DFT results

monoclinic SrMnCu9P4 in C2/m; PBE; maximum spin magnetic moment on a single atom 3.120 μB
monoclinic Pd4GeSi in C2/m, biaxially strained by -1.2% in the (001) plane; MACE-MPA-0 (machine-learned potential) (remark: doubtful); atomic volume 16.1 Å³ per atom
trigonal WMoN2 in P3m1, biaxially strained by -3% in the (10-10) plane; PBE (remark: doubtful: the average over energy may be far from the value at the Fermi level itself, and can even change the other way); DOS within ~0.2 eV of E_F 0.661 states/eV per atom
trigonal Ga3P2As in P3m1, 6 GPa; GW (G₀W₀@PBE); calculated VBM–CBM gap 1.76 eV
HfGeSiN4 in Pm; PBE; atomic volume 13.4 Å³ per atom
HfTe2I2, isolated sheet; r2SCAN+D3(BJ); electron affinity 4.10 eV
rhombohedral PbRe2O6 in R-3m, -1.2% uniaxial deformation along [0001]; r²SCAN; DOS within ~0.4 eV of E_F 0.381 states/eV per atom
cubic Ge3C5 in P-43m; HSEsol; calculated minimum direct band gap 2.421 eV
tetragonal InGaTe2 in I4/mcm, biaxially strained by +2.4% in the (001) plane; PBEsol; a-axis length 8.463 Å; c-axis length 6.597 Å; D_calc 6.182 g/cm3; mean distance to the closest neighbouring atom 2.818 Å; minimum first-shell distance around Te 2.658 Å; d_max from Te to its first coordination shell 2.658 Å
AgNO3 in R-3c; PBEsol; atomic volume 12.7 Å³ per atom [observed: AgNO3 (Pbca): volume = 12.97 Å³/atom (diffraction)]
cubic SrHfO3 in Pm-3m; SevenNet-0+D3(BJ) (machine-learned potential); atomic volume 14.0 Å³ per atom
KSbO2 in C2/c; PBEsol; average distance from the K site to its 6 nearest neighbors 2.831 Å